## rhombohedral silver copper vanadium telluride (Ag₃Cu₃V₂Te₈) [No. 160]
r²SCAN results
crystallographic density D_x: 5.88 g/cm3
ΔE vs. competing phases: 36 meV atom⁻¹
cohesive energy (E_coh): 3.23 eV atom⁻¹

## tetragonal Ti-Au-Al compound TiAuAl [No. 107]
HSE06 results
calculated band gap: 0.00 eV

## cubic K₃Bi [No. 225]
r²SCAN+rVV10 results
calculated band gap: 0.79 eV

## orthorhombic SbSe [No. 64], temperature: 600, bands: hse06, carriers: electrons, doping: 19
phonons at Γ and the response to a field (r²SCAN+rVV10) results
static relative permittivity supplied to AMSET: 98.0
effective polar phonon energy: 16 meV

## monoclinic HfGeTe₄ [No. 8]
HSE06 results
calculated min. direct gap: 1.03 eV

## tetragonal Pd-Ga compound Pd₃Ga [No. 139]
r²SCAN results
crystallographic density D_x: 11.02 g/cm3
cohesive energy (E_coh): 4.25 eV atom⁻¹
density of states at the Fermi energy: 0.36 per eV per atom

## tetragonal Mg₂HgIn₂SnGe₂P₈ [No. 81]
r²SCAN results
magnetic moment: 0.00 μ_B/atom

## cubic rhodium phosphide (Rh₂P) [No. 225]
r²SCAN results
ΔH_f: -0.84 eV atom⁻¹

## rhombohedral Au₃AsS₃ [No. 161], temperature: 300
r²SCAN+rVV10 results
lattice thermal conductivity κ_L in the c direction at room temperature from the phonon BTE with the r2SCAN functional: 1.01 W/m-K

## cubic Ti-Fe-Co-Al compound TiFe₃Co₈Al₄ [No. 221]
r²SCAN results
calculated band gap: 0.00 eV

## orthorhombic barium strontium lead telluride (Ba₂SrPbTe₄) [No. 51], temperature: 600, bands: hse06, doping: 21
r²SCAN's bands fitted to HSE06's (with spin-orbit coupling) results
band gap (+) or band overlap (−) of the band structure used, in HSE06 with SOC: 1.71 eV

## Dy3NiGe2 [Pnma]
r²SCAN results
V/N: 22.1 A^3/atom

## palmierite-type Ba₃Nb₂O₈ [No. 166]
r²SCAN results
V/N: 17.4 A^3/atom
experiment: volume 17.29 Å³/atom (diffraction)

## triclinic Mn₄Sb₂S₇ [No. 2]
PBEsol+U, on the structure from r²SCAN+rVV10, of the electrons alone, at long wavelengths results
index of refraction (n): 3.525
birefringence magnitude: 0.394

## trigonal lead mercury selenide (PbHgSe₂) [No. 156]
r²SCAN+rVV10 results
V/N: 29.4 A^3/atom

## cubic zirconium selenide (ZrSe₂) [No. 227]
r²SCAN+rVV10, without spin-orbit coupling, at 300 K results
electron density-of-states effective mass: 0.40 mₑ
valence-band DOS effective mass: 0.92 mₑ